Computed values

Q: What does vdW-DF-cx give for a (100) film of ScAu8Ag2 (about 14 Å thick (on the ordered crystal's own axes), with Cu for the outermost Ag)?
A: The computed band gap is 0.00 eV.

Q: What does HSEsol give for chalcopyrite zinc germanium arsenide [I-42d, no. 122]?
A: The computed band gap is 1.12 eV.
In experiments on it, the band gap is 1.15 eV.

Q: What does r2SCAN+D3(BJ) give for an atomically thin sheet of TaMoSe4 [Pmma, no. 51] (3 layers thick)?
A: The computed band gap is 0.00 eV.

Task: estimate the HSE06 result for the (10-10) surface of CoAlF6 [R-3] (7.2 Å film).
Answer: computed band gap 3.09 eV

Task: estimate the HSE06 result for a thin film exposing the (10-10) face of Ca3RhIn3Ge2 (about 13 Å thick, orientation given in the ordered crystal's axes, with barium in place of the outermost calcium).
Answer: computed band gap 0.00 eV

Task: estimate the HISS result for the (11-20) FeIr2Pd surface [R3m, no. 160] (4.0 Å thin film).
Answer: computed band gap 0.00 eV

Q: What does SG4 give for the (100) surface of Hf2CoSn [P21/m] (16.3 Å film)?
A: The computed band gap is 0.00 eV.

Q: What does r²SCAN give for KGeVCl6 [P312]?
A: The computed band gap is 0.32 eV.